{"formula": "scheelite-type CaMoO4", "sg": "I41/a", "xc": "r2SCANh", "remark": "of the electrons alone, at long wavelengths", "refractive index n": 1.89, "optical birefringence": 0.000656, "experiment": "refractive index 1.974 (powellite, tetragonal, at 589 nm), size of the birefringence 0.011 (powellite, at 589 nm)"}
{"formula": "melilite-type Sr2CdGe2OS6", "case": "geometry: r2SCAN", "xc": "an optimally tuned hybrid with spin-orbit coupling", "calculated direct band gap [eV]": 4.55, "experiment": "band gap 3.13 eV (powder, 295 K, diffuse reflectance)"}
{"formula": "Pb7Bi4Se13", "sg": "C2/m, #12", "xc": "vdW-DF-cx", "calculated bandgap [eV]": 0.47, "experiment": "band gap 0.23 eV (diffuse reflectance)"}
{"formula": "chalcopyrite CuFeS2", "xc": "PET-OMat, harmonic, on a structure that the potential relaxed and DFT didn't", "remark": "without LO-TO splitting", "highest optical phonon frequency at Γ [cm⁻¹]": 340}
{"formula": "beta-PbF2", "xc": "BEEF-vdW", "formation energy from the elements [eV/atom]": -2.52, "experiment": "formation enthalpy -2.3354 eV/atom (β, 298.15 K)"}
{"formula": "EuTiO3", "sg": "Pm-3m, #221", "xc": "revPBE", "remark": "in its own antiferromagnetic order", "magnetization M [μB per atom]": 0.00, "experiment": "EuTiO3 (perovskite, slightly tetragonal at low temperature, I4/mcm): saturation moment per atom 1.346 μB (powder, SQUID magnetometry)"}
{"formula": "P-phase NaNbO3", "sg": "Pbcm", "xc": "BLYP", "cell length a [angstrom]": 5.614, "unit-cell parameter b [angstrom]": 5.705, "cell parameter along the c axis [angstrom]": 15.692, "experiment": "a = 3.898 Å (perovskite, on the paper's own axes)"}
{"formula": "cubic Mg2Ge", "xc": "SCAN", "second-order elastic constant C33 [GPa]": 125, "second-order elastic constant C44 [GPa]": 49.5, "second-order elastic constant C66 [GPa]": 49.5, "experiment": "C44 46.5 GPa"}
{"formula": "low-temperature GeS2", "sg": "Fdd2, #43", "xc": "SCAN", "cell length a [angstrom]": 11.708, "unit-cell parameter b [angstrom]": 22.667, "cell parameter along the c axis [angstrom]": 7.150, "experiment": "a = 11.66, b = 22.34, c = 6.86 Å (diffraction, on the paper's own axes)"}
{"formula": "CoCO3", "sg": "R-3c, #167", "xc": "revPBE+D3, Reuss's bound, as under hydrostatic pressure", "remark": "D3 may have made this false", "bulk modulus B [GPa]": 115, "experiment": "bulk modulus 125 GPa"}
{"formula": "IrSb3", "sg": "Im-3, #204", "xc": "B3LYP", "Debye temperature (ΘD) [K]": 304, "experiment": "Debye temperature 303 K (skutterudite)"}
{"formula": "tetragonal BaO2", "sg": "I4/mmm", "xc": "r2SCAN0", "formation energy from the elements [eV/atom]": -2.07, "experiment": "formation enthalpy -630 kJ/mol (tetragonal, 298 K)"}
{"formula": "pyrite-type OsS2", "sg": "Pa-3, #205", "xc": "r2SCANh", "cell length a [angstrom]": 5.620, "experiment": "a = 5.619 Å (pyrite)"}
{"formula": "hexagonal GaN", "xc": "PBE0", "ε∞": 5.09, "experiment": "electronic permittivity 5.5"}
{"formula": "scheelite-type NaIO4", "xc": "r2SCAN+D4", "formation energy from the elements [eV/atom]": -0.73, "experiment": "formation enthalpy -429.3 kJ/mol (298.15 K)"}
{"formula": "Li2B4O7", "sg": "I41cd, #110", "xc": "r2SCAN+D3", "G_iso [GPa]": 47.5, "E_iso [GPa]": 105, "Poisson's ratio (polycrystalline average)": 0.103, "second-order elastic constant C11 [GPa]": 139, "second-order elastic constant C12 [GPa]": -5.8, "second-order elastic constant C13 [GPa]": 26.8, "experiment": "C11 127.6 GPa (single crystal, 298 K, plate resonance), C12 1.5 GPa (tetragonal), C13 29.7 GPa (single crystal, 298 K)"}
{"formula": "DyFeO3", "sg": "Pnma, #62", "xc": "PBE0", "remark": "4f moments left out", "local spin moment on Fe [Bohr magnetons]": 3.98}
{"formula": "C14 TiCr2", "xc": "rev-vdW-DF2", "G_iso [GPa]": 70.1, "E_iso [GPa]": 189, "Poisson's ratio (polycrystalline average)": 0.347, "second-order elastic constant C11 [GPa]": 322, "second-order elastic constant C12 [GPa]": 148, "second-order elastic constant C13 [GPa]": 154}
{"formula": "Ni31Si12", "sg": "P321, #150", "xc": "revTPSS", "magnetization M [μB per atom]": 0.00}
{"formula": "Ba2SmInSe5", "sg": "Cmc21, #36", "xc": "B3LYP", "formation energy from the elements [eV/atom]": -1.90}
{"formula": "rocksalt NbC", "sg": "Fm-3m, #225", "xc": "BLYP", "magnetization M [μB per atom]": 0.00}
{"formula": "B2 YIr", "sg": "Pm-3m", "xc": "r2SCAN+D3", "cell volume per atom [A^3/atom]": 19.7, "experiment": "volume 19.65 Å³/atom (diffraction)"}
{"formula": "bixbyite In2O3", "sg": "Ia-3", "xc": "DFT-PBEsol", "remark": "of the electrons alone, at long wavelengths", "refractive index n": 2.22, "optical birefringence": 0.000, "experiment": "refractive index 2.08 (cubic, Tl2O3 type, at 589.3 nm)"}
{"formula": "ilmenite FeTiO3", "sg": "R-3, #148", "xc": "AM05", "bulk modulus B [GPa]": 197, "experiment": "bulk modulus 177 GPa (high-pressure X-ray diffraction)"}
{"formula": "CeB4", "sg": "P4/mbm, #127", "xc": "revPBE", "cell length a [angstrom]": 7.207, "cell parameter along the c axis [angstrom]": 4.094, "experiment": "a = 7.202, c = 4.093 Å (tetragonal)"}
{"formula": "In6S7", "sg": "P21/m, #11", "xc": "DFT (LDA)", "calculated bandgap [eV]": 0.08, "experiment": "band gap 0.64 eV (single crystal, electrical conductivity and Hall coefficient against temperature)"}
{"formula": "zircon-type TbVO4", "xc": "DFT-PBE", "second-order elastic constant C33 [GPa]": 297, "second-order elastic constant C44 [GPa]": 44.2, "second-order elastic constant C66 [GPa]": 17.2, "experiment": "C66 13.1 GPa"}
{"formula": "Co3O4", "sg": "Fd-3m", "xc": "MS2", "remark": "in its own antiferromagnetic order", "magnetization M [μB per atom]": 0.00}
{"formula": "normal spinel MgAl2O4", "xc": "B3LYP", "second-order elastic constant C33 [GPa]": 279, "second-order elastic constant C44 [GPa]": 155, "second-order elastic constant C66 [GPa]": 155, "experiment": "C44 154.6 GPa (293 K, resonant sphere technique)"}
{"formula": "A15 Nb3Ir", "xc": "vdW-DF3-opt2", "cell length a [angstrom]": 5.136, "experiment": "a = 5.139 Å (A15)"}
{"formula": "RbTi2(PO4)3", "sg": "R-3c", "xc": "PBE0", "calculated bandgap [eV]": 5.24}
{"formula": "BaMgF4", "sg": "Cmc21", "xc": "r2SCAN+rVV10", "cell length a [angstrom]": 4.119, "unit-cell parameter b [angstrom]": 14.309, "cell parameter along the c axis [angstrom]": 5.776, "experiment": "a = 4.121, b = 14.488, c = 5.815 Å (150 K, diffraction, on the paper's own axes)"}